Simulation summary

Task: estimate the r2SCAN result for orthorhombic Eu₂H₂(BH₄)Br (Pmm2, No. 25).
Answer: volume 12.7 Å³ per atom

Task: estimate the r²SCAN+rVV10 result for trigonal LiErTe₂ (P3m1, No. 156).
Answer: volume 30.5 Å³ per atom

Task: estimate the r2SCAN result for orthorhombic NaLu₂NbO₆ (Pnnm, No. 58).
Answer: volume 13.4 Å³ per atom

Task: estimate the r2SCAN result for hexagonal YMgCu (P-62m, No. 189).
Answer: volume 21.3 Å³ per atom

Q: What does PBE give for UPtGa2 (Cmcm)?
A: The volume is 18.7 Å³ per atom.

Task: estimate the PBEsol result for PaOs4B4 (P42/n).
Answer: volume 12.4 Å³ per atom

Task: estimate the PBE result for Hg3Se2Cl2 (I213).
Answer: volume 29.3 Å³ per atom
Experiment gives Hg3Se2Cl2 (I213) a volume of 26.56 Å³/atom (diffraction).

Q: What does r2SCAN give for Co2Ga5Ge (Pnnm)?
A: The volume is 15.4 Å³ per atom.

Q: What does PBE give for spinel MgTi₂S₄ (Fd-3m, No. 227)?
A: The volume is 19.8 Å³ per atom.

Task: estimate the PBE result for cubic U₄Zn₇Ge₆ (Im-3m, No. 229).
Answer: volume 18.6 Å³ per atom

Task: estimate the PBE result for tetragonal Zr₄SiBi₂ (I4/mcm, No. 140).
Answer: volume 23.3 Å³ per atom

Task: estimate the r2SCAN result for tetragonal Cs₃RhH₄ (I4/mmm, No. 139).
Answer: volume 21.7 Å³ per atom